DFT results

NaLiSe (P4/nmm) was studied in DD-r2SCANH, where its calculated lowest direct band-gap energy E_dir equals 4.360 eV.
MgZn2Te3 (Imm2, no. 44) was studied in HISS, where its calculated lowest direct band-gap energy E_dir equals 2.884 eV.
Within MN12-SX, mazorite (Ba3P2O8) is found to have a calculated lowest direct band-gap energy E_dir of 7.107 eV.
SnPS3 (R-3) (-2% uniaxial strain along [11-20]) was studied in optB86b-vdW, where its calculated lowest direct band-gap energy E_dir equals 1.710 eV.
Within hybrid DFT (HSE06), NaZnAsO4 (I-4) (+1% uniaxial strain along [100]) is found to have a calculated lowest direct band-gap energy E_dir of 5.175 eV.
Au2Ga2Se3S (Pm, no. 6) (same cell size and shape as Au2Al2Se3S) was studied in DSH, where its calculated lowest direct band-gap energy E_dir equals 2.640 eV.
Within rVV10, Hf2PtS2Se4 (P3m1, no. 156) is found to have a calculated lowest direct band-gap energy E_dir of 1.010 eV.
Ga5P2Sb3 (I-4m2, no. 119) was studied in HISS, where its calculated lowest direct band-gap energy E_dir equals 1.114 eV. Experimentally, GaP0.40Sb0.60 (alloy, zinc blende, F-43m) has a band gap of 1.04 eV (film, 300 K, spectroscopic ellipsometry).
InScO3 (R32, no. 155) (same cell size and shape as InGaO3) was studied in vdW-DF, where its calculated lowest direct band-gap energy E_dir equals 3.775 eV.
K2CaIBr3 (Cm, no. 8) (+2% uniaxial strain parallel to [010]) was studied in PBEsol+D3(BJ), where its calculated lowest direct band-gap energy E_dir equals 3.522 eV.
BaAlSiN3 (P21) was studied in evGW0@r2SCAN, where its calculated lowest direct band-gap energy E_dir equals 4.461 eV.
ZnC4H4Se4 (C2, no. 5) was studied in rMGGAC, where its calculated lowest direct band-gap energy E_dir equals 2.337 eV.